Simulation summary

When beta-lead(II) oxide is calculated with r2SCAN+rVV10, the a is 5.930 Å, the lattice constant b is 5.509 Å and the cell parameter along the c axis is 4.706 Å. As measured, it has a = 5.489, b = 5.891, c = 4.775 Å (diffraction, on the paper's own axes).
When a substitutional Zn impurity at the Al site (Zn$_{Al}$) in orthorhombic AlIn$_{2}$BP$_{4}$ in Amm2, orthorhombic (1 in 4) is calculated with r²SCAN, the a is 3.828 Å, the lattice constant b is 7.626 Å, the cell parameter along the c axis is 11.21 Å, the average distance from the dopant site to its 4 nearest neighbors is 2.330 Å and the atomic volume change ΔΩ/Ω$_{0}$ is -0.281 %.
We ran HSE06 on a neutral B-on-Fe antisite (next to 4 B, 1 Co, 3 Fe and 7 Ni) in Fe4CoNi3B4 in Amm2 (36-atom cell) and found that its density of states within about 0.4 eV of the Fermi energy is 0.295 states/eV per atom, its spin polarisation in the vicinity of the Fermi level is -23.81 %, its total spin moment per cell is 35.8 μ_B and its maximum site-projected spin moment is 2.943 μ_B.
When a substitutional Ni impurity at the In site (Ni$_{In}$) in rock-salt indium arsenide (1 in 16) is calculated with r²SCAN, the density of states within about 0.4 eV of the Fermi energy is 0.476 states/eV per atom.
We ran TM on monoclinic Sn$_{2}$Ge$_{5}$Se$_{2}$Te$_{5}$ in Cm, monoclinic and found that its theoretical largest energy gap near the Fermi level is 0.402 eV and its theoretical E$_{gap}$ (HOMO-LUMO) is 0.402 eV.
When a neutral interstitial H atom (H$_{i}$) in orthorhombic Cu$_{10}$ZrSr in Pmmm, orthorhombic (24-atom cell, from the pure elements) is calculated with BEEF-vdW (remark: doubtful: it includes the strain energy of another functional's geometry), the ΔE$_{f}$ is -0.03 eV.
We ran TASK on the (110) surface of NaO in Cmce (10.7 Å film) and found that its ionization potential is 2.98 eV.
We ran PBEsol on orthorhombic RbCs$_{3}$Br$_{4}$F$_{4}$ in Amm2, orthorhombic and found that its arithmetic mean of the Voigt and Reuss shear moduli is 7.74 GPa, its Young's modulus (Voigt–Reuss–Hill average) is 20.56 GPa, its highest Gamma-point phonon wavenumber of the calculated cell is 286.2 cm^-1, its enthalpy of mixing ΔH$_{mix}$ from the I4/mmm end members RbBrF and CsBrF is 4.258 meV/atom, its polycrystalline Poisson's ratio ν (Hill average) is 0.328 and its aggregate compressional wave velocity V$_{P}$ is 2.689 km s⁻¹.
When orthorhombic PtLu$_{2}$ in Pnma, orthorhombic is calculated with PET-OMat-S (machine-learned potential), the average volume per atom is 23.4 Å³ per atom.
When a sheet of monoclinic Mo$_{2}$WNb$_{2}$S$_{10}$ in Cm, monoclinic (1 layer) is calculated with HSE06+D3(BJ), the theoretical energy band gap is 0.00 eV.
We ran PBEsol on a substitutional Ti impurity at the Sn site (Ti$_{Sn}$) in tetragonal Ag$_{2}$ZnSnS$_{4}$ (silver zinc tin sulfide) in I$\bar{4}$2m, tetragonal (1 in 4) and found that its substitution energy E$_{sub}$ is -2.27 eV.
We ran PBEsol on hexagonal Sn$_{6}$Co$_{6}$Ti in P6/mmm, hexagonal and found that its formation energy is -0.14 eV per atom.
When a neutral missing Ru atom (v$_{Ru}$) in tetragonal ZnRuMn$_{2}$N in P4/mmm, tetragonal (40-atom cell, from the pure elements) is calculated with r²SCAN, the ΔE$_{f}$ is 0.13 eV.
We ran r²SCAN on the (110) surface of RhNiZn2 in Fm-3m (4.1 Å film) and found that its density of states within about 0.2 eV of the Fermi energy is 0.925 states/eV per atom.
When the neutral B self-interstitial (B$_{i}$) in orthorhombic RhW$_{3}$B$_{3}$ in Cmcm, orthorhombic (42-atom cell) is calculated with r2SCAN+SOC, the density of states within about 0.4 eV of the Fermi energy is 0.361 states/eV per atom.
We ran PBEsol on the neutral Ga self-interstitial (Ga$_{i}$) in triclinic ordered Ga$_{0.5}$Al$_{0.5}$As in P1, triclinic (24-atom cell, from the pure elements) (remark: doubtful) and found that its ΔE$_{f}$ is 2.43 eV.